CdZn4Te5 (space group P3m1), +2% biaxial strain in the (0001) plane by GGA-PBEsol => theoretical band gap Eg 0.9 eV
HfTiNbIn (space group P4mm, tetragonal) by HLE17 => theoretical band gap Eg 0.0 eV
Mo2IrZn (space group P4/mmm) by HSE => theoretical band gap Eg 0.0 eV
SiP (space group R3m) by HISS => theoretical band gap Eg 1.1 eV [lab value: SiP (Cmc21): band gap 1.71 eV]